r2SCAN+rVV10 gives I1 Li1 in Cmcm a mass density of 3.75 g/cm^3 and an atomization energy per atom of 2.85 eV atom⁻¹. Measurements on I1 Li1 (Fm-3m) find a density of 4.08 g/cm³ (298 K, Eu-activated) and a cohesive energy of 529 kJ/mol (heats of formation).
r2SCANh predicts that Cu1 S2 Sc1 in P3m1 has a volume per atom of 18.2 Å³ per atom. When Cu1 S2 Sc1 (P3m1) is measured, the volume is 18.40 Å³/atom (diffraction).
DFT-PBE predicts that Ce2 Ge4 Ti3 in P21/c has a net magnetization of 0.00 μ_B/atom.
DFT-r2SCAN gives K4Ti2Ta2O11 in R-3m a calculated smallest valence-to-conduction band separation at the same k-point of 3.22 eV.
DFT-PBE predicts that B2 PtAl in Pm-3m has a shear modulus μ of 32.7 GPa and a modulus of elasticity of 93 GPa.
r2SCAN+U predicts that Fe1 O6 Rh3 in R3 has a mass density of 7.28 g/cm^3 and an energy above the lowest-energy combination of other phases of 23 meV per atom.
r2SCAN+U gives Ca2 Mn1 O4 in I4/mmm a volume expansion upon Mg insertion of 19.5 %, an average Mg insertion potential vs. Mg metal of 1.62 V, a mean binding energy of magnesium atoms occupying interstitial voids of 3.24 eV atom⁻¹, an E_hull of the Mg-filled phase (that phase excluded from the hull) of 67 meV per atom and a mean potential for magnesium intercalation of 1.62 V.
DFT-r2SCAN predicts that Co1 H6 Mg1 Y1 in F-43m has a volume per atom of 8.3 Å³ per atom.